According to r2SCAN+D3(BJ), PtNb₂S₄Se₂ [C2/m] has a V/N of 20.1 Å³/atom.

According to DFT-PBEsol, IrAu₂Zn₅ [I4/mmm] has a V/N of 14.4 Å³/atom.

At the DFT-r2SCAN level, In2Ga6As3PSb4 [Fmm2] shows a V/N of 26.8 Å³/atom.

At the SevenNet-0 (machine-learned potential) level, Zr₄HfWPd₂Si₈ [Cm] (remark: doubtful: it relaxed to a cell whose proportions differ from the given one's by over 8%) shows a V/N of 16.3 Å³/atom.

At the DFT-PBEsol level, MgTl₂SiTe₂Se₂ [C2] shows a V/N of 28.1 Å³/atom.

At the DFT-r2SCAN level, La2ZnIn [P4/mmm] shows a V/N of 28.7 Å³/atom.

Experiment gives Ta (Im-3m) a volume of 18.06 Å³/atom (diffraction). At the DFT-r2SCAN level, Ta [Im-3m] shows a V/N of 18.1 Å³/atom.

At the PET-MAD-S 1.6 (machine-learned potential) level, Ba₄GeBr₄ [C2/m] shows a V/N of 44.1 Å³/atom.

At the DFT-PBEsol level, YSbS3 [P21/m] shows a V/N of 22.3 Å³/atom.

According to DFT-r2SCAN, BaCu₂AgIn [I4mm] has a V/N of 23.1 Å³/atom.

According to DFT-PBEsol, Zn₄N₂HF [F222] (remark: doubtful: it relaxed to a cell whose proportions differ from the given one's by over 8%) has a V/N of 10.6 Å³/atom.

At the DFT-PBEsol level, Hg2Zn4S2TeSe3 [Cm] shows a V/N of 24.2 Å³/atom.